Simulation summary

Ag$_{9}$In$_{2}$Sr$_{3}$ in C2/m, No. 12, La substitutional on Sr (La$_{Sr}$) (18-fold site), substitution level 1/6 / rMS-RPBEl / density of states within about 0.4 eV of the Fermi level: 0.437 states/eV per atom
CuMg$_{4}$O$_{5}$ in I4/mmm, No. 139, Li substitutional on Cu (Li$_{Cu}$), substitution level 1/5 / r²SCAN / density of states within about 0.4 eV of the Fermi level: 0.070 states/eV per atom / spin polarisation near the Fermi level: -86.08 % / net spin moment of the cell: 5 μB / largest spin moment on one atom: 0.764 μB
C$_{4}$Nb$_{3}$Sc$_{2}$ in C2/m, No. 12 / MS1 / density of states within about 0.4 eV of the Fermi level: 0.319 states/eV per atom
AgAl in P4/mmm, No. 123, (100) facet, 4.3 Å thin film / PBEsol / work function: 4.3 eV
AgInTiZn in P4mm, No. 99 / HSE06 / density of states within about 0.2 eV of the Fermi level: 0.407 states/eV per atom / mean Fermi velocity: 5.116 10⁵ m/s
B$_{2}$O$_{6}$Sr$_{3}$ in R-3c, No. 167, Ga substitutional on B (Ga$_{B}$), substitution level 1/8 / r²SCAN / substitution energy: 3.3 eV
Pb$_{2}$S$_{2}$SeSn in Pm, No. 6 / r²SCAN / lattice constant a: 6.057 Å / lattice constant b: 5.997 Å / lattice constant c: 9.451 Å
AlGaTi in I4$_{1}$/amd, No. 141 / PET-OMat-S (machine-learned potential) (remark: without LO-TO splitting) / highest zone-center phonon: 341 cm-1
IrMnP$_{2}$Sr in I-4m2, No. 119, (100) facet, 7.9 Å thin film / mBEEF / magnetic moment: 0.6 μB/atom
Ta4GaTe2Se2S4 in Imm2 / r²SCAN / mean distance from Se to its nearest neighbour: 2.410 Å
BaCoLa$_{2}$ in R3m, No. 160 / PBEsol (remark: without LO-TO splitting) / highest zone-center phonon: 151 cm-1
beta-strontium orthosilicate, Ag substitutional on Sr (Ag$_{Sr}$) (8-fold site), substitution level 1/8 / BLYP (remark: doubtful: it includes the strain energy of another functional's geometry) / substitution energy: 7.3 eV
CoCuIrRh in P3m1, No. 156 / optB88-vdW / theoretical band gap: 0.0 eV
Pt2Pd4In in C2/m / r2SCAN+SOC (remark: doubtful: it includes the strain energy of another functional's geometry) / formation energy: -0.3 eV/atom
Ti5MnIr6 in P2/m, Hf substituting for Ti (next to 8 Ir and 4 Ti), 1 in 10 / r²SCAN (remark: not the ground state) / lattice constant a: 4.527 Å / lattice constant b: 5.918 Å / lattice constant c: 6.810 Å / mean distance from the doped site to its 12 nearest neighbours: 2.840 Å / change in volume per atom: 1.488 %
Al$_{3}$InLa$_{2}$Pd$_{4}$ in C222, No. 21, neutral In-on-La antisite (In$_{La}$), vs. pure elements, 30 atoms/cell / r²SCAN / formation energy: 2.4 eV
AsLa$_{2}$Se in P4/mmm, No. 123, (110) facet, 12.1 Å thin film / r²SCAN (remark: doubtful) / density of states within about 0.2 eV of the Fermi level: 0.328 states/eV per atom
Ba$_{2}$Pt$_{3}$ in Cmce, No. 64 / PBEsol / bulk modulus: 81 GPa
PtAgCu3 in I4mm / PBEsol / density of states within about 0.4 eV of the Fermi level: 0.424 states/eV per atom
Ag$_{5}$Ga$_{6}$Mg in C2/m, No. 12, neutral Mg-on-Ag antisite (Mg$_{Ag}$) (next to 6 Ag and 6 Ga), vs. pure elements, 36 atoms/cell / PET-OMAD-S (machine-learned potential) / formation energy: -0.3 eV
PtSSe$_{3}$Zr in Cm, No. 8, isolated sheet, 2-layer stack / rVV10 (remark: doubtful) / ionization potential: 5.3 eV
AuPb$_{3}$ in I-42m, No. 121 / r²SCAN / lattice constant a: 12.12 Å / lattice constant c: 5.994 Å [measured: a = 11.959, c = 5.877 Å (diffraction)]
TlCO2H, (001) film, about 9 Å thick / HISS / theoretical smallest direct gap: 4.458 eV
Al$_{3}$Fe$_{2}$Mn in P4/mmm, No. 123, (101) facet, 10.8 Å thin film / r²SCAN / magnetic moment: 0.9 μB/atom
Ti5Ta3C4 in R3m, Hf substituting for Ti (site 1 of 3), 1 in 20 / r2SCAN-L (remark: doubtful: it includes the strain energy of another functional's geometry) / substitution energy: 0.1 eV
AlBa$_{12}$Zn$_{2}$ in I4/m, No. 87 / r²SCAN / formation energy: -0.1 eV/atom
Cd$_{7}$HgS$_{2}$Se$_{6}$ in P3m1, No. 156, neutral Hg-on-S antisite (Hg$_{S}$) (next to 3 Cd and 1 Hg), 32-atom host supercell / PBEsol / net spin moment of the cell: 0.089 μB / largest spin moment on one atom: 0.009 μB
AgAl$_{5}$CoRu$_{3}$ in Cm, No. 8, Pd substitutional on Ru (Pd$_{Ru}$) (next to 1 Ag, 7 Al, 2 Co and 4 Ru), substitution level 1/9 / PBEsol / substitution energy: -0.1 eV
Co$_{2}$Ir$_{3}$W in C2/m, No. 12, (110) facet, 7.6 Å thin film / r²SCAN / mean distance to the nearest neighbour: 2.516 Å / distance between the film's outermost nuclei: 6.592 Å / shortest distance between two atoms: 2.414 Å
barium hexafluorotitanate in R-3m, No. 166, (11-20) facet, 11.1 Å thin film / HSE06 / ionization potential: 10.6 eV
Cs$_{2}$F$_{6}$Hg in Fm-3m, No. 225, (110) facet, 6.4 Å thin film / HSE06 (remark: doubtful: it includes the strain energy of another functional's geometry) / surface energy: 0.0 J/m2
Ca3Pt2Ga4 in C2/m, Au substituting for Pt, 1 in 6 / r²SCAN / lattice constant a: 10.84 Å / lattice constant b: 4.275 Å / lattice constant c: 8.861 Å / mean distance from the doped site to its 4 nearest neighbours: 2.646 Å / change in volume per atom: 0.506 %